Simulation summary

DFT (r2SCAN) run on tetragonal silicon disulfide finished: mean atomic volume = 22.3 Å3/atom; vs experimental value: volume 21.34 Å³/atom (diffraction)
DFT (r2SCAN) run on BaNb4O11 [P6_322] finished: mean atomic volume = 13.5 Å3/atom
DFT (r2SCAN) run on Y2C3 [I-43d] finished: mean atomic volume = 14.0 Å3/atom
DFT (r2SCAN) run on baddeleyite-type hafnium oxide finished: mean atomic volume = 11.5 Å3/atom; vs experimental value: volume 11.53 Å³/atom (diffraction)